First-principles data

With DFT (PBE), we obtain for Lu (P63/mmc) a volume of 29 Å³ per atom. Experimentally, Lu (P63/mmc) has a volume of 29.69 Å³/atom (diffraction).